{"compound": "Lu4S5O", "space_group": "No. 8", "method": "MACE-MPA-0+D3(BJ) (machine-learned potential)", "V/N [A^3/atom]": 20}
{"compound": "cubic perovskite PbCsBr3", "method": "GGA-PBEsol", "bulk modulus [GPa]": 22, "lab value": "PbCsBr3 (orange 3D perovskite, Pnma): bulk modulus = 15 GPa (single crystal, high-pressure single-crystal XRD)"}
{"compound": "AlSc2LaO6", "space_group": "No. 155", "method": "GGA-PBE", "hole effective mass (harmonic mean over directions) [m0]": 1.465}
{"compound": "ZnTeCl", "space_group": "No. 11", "method": "PET-OMat-S (machine-learned potential)", "remark": "doubtful: it includes the strain energy of another functional's geometry", "formation energy [eV per atom]": -0.7}
{"compound": "tetragonal HfO2", "method": "PBE0@PBE", "calculated VBM–CBM gap [eV]": 7.2, "lab value": "HfO2 (phase not stated): band gap = 5.8 eV (approximate)"}
{"compound": "KNaNb2O6", "space_group": "R3m", "method": "MACE-MPA-0 (machine-learned potential)", "V/N [A^3/atom]": 13}
{"compound": "CdZn2SSe2", "space_group": "P3m1", "system": "at 1 GPa", "method": "GGA-PBEsol", "remark": "doubtful", "average high-frequency dielectric constant": 7.094}
{"compound": "Al3In3PAs5", "space_group": "No. 8", "system": "uniaxially strained by -1.5% along [001]", "method": "PET-MAD-S 1.6 (machine-learned potential)", "energy relative to the unstrained structure [meV/atom]": 1.553, "σ_uniaxial (tensile > 0) [GPa]": -1.345}
{"compound": "NbAs2O6", "space_group": "No. 61", "method": "GGA-PBEsol", "ρ_calc [g/cm^3]": 4.703, "average nearest-neighbor distance [Å]": 1.835, "a [Å]": 5.111, "length of lattice vector b [Å]": 5.775, "lattice parameter c [Å]": 16.21, "mean distance between the arsenic site and the 7 closest atoms [Å]": 2.374}
{"compound": "FeB-type TiSi", "space_group": "Pnma", "system": "at 20 GPa", "method": "optB88-vdW", "calculated VBM–CBM gap [eV]": 0.0, "lab value": "TiSi (Pnma) at ambient pressure: band gap = 0 eV (metallic, no gap)"}
{"compound": "PbSiS4", "space_group": "No. 82", "system": "at 6 GPa", "method": "GLLB-SC", "conduction-band effective mass [m0]": 0.32}
{"compound": "HfTiVN3", "space_group": "P3m1", "method": "PET-MAD-S 1.6 (machine-learned potential)", "formation energy [eV per atom]": -1.7}
{"compound": "InSb", "space_group": "Cmcm", "method": "r²SCAN", "ρ_calc [g/cm^3]": 6.832, "average nearest-neighbor distance [Å]": 2.968, "a [Å]": 6.077, "length of lattice vector b [Å]": 6.166, "lattice parameter c [Å]": 18.41, "shortest In–X distance (X any atom) [Å]": 3.020, "lab value": "InSb (cubic, F-43m): density = 5.775 g/cm³ (300 K)"}
{"compound": "GeSi2N4", "space_group": "No. 11", "system": "shear strain of +4.5% between the [010] and [100] directions", "method": "GGA-PBE", "hole effective mass (harmonic mean over directions) [m0]": 1.150, "energy relative to the unstrained structure [meV/atom]": 5.816, "shear stress τ [GPa]": 3.663}
{"compound": "AuCuIn8", "space_group": "C222", "system": "-1.5% biaxial strain in the (001) plane", "method": "GGA-PBEsol", "remark": "doubtful", "D(E) averaged from about 0.2 eV below to about 0.2 eV above EF [states/eV per atom]": 0.370, "energy relative to the unstrained structure [meV/atom]": 3.858}
{"compound": "Ti2SnSrSe6", "space_group": "No. 123", "system": "at 1.5 GPa", "method": "PET-OMAD-S (machine-learned potential)", "V/N [A^3/atom]": 24}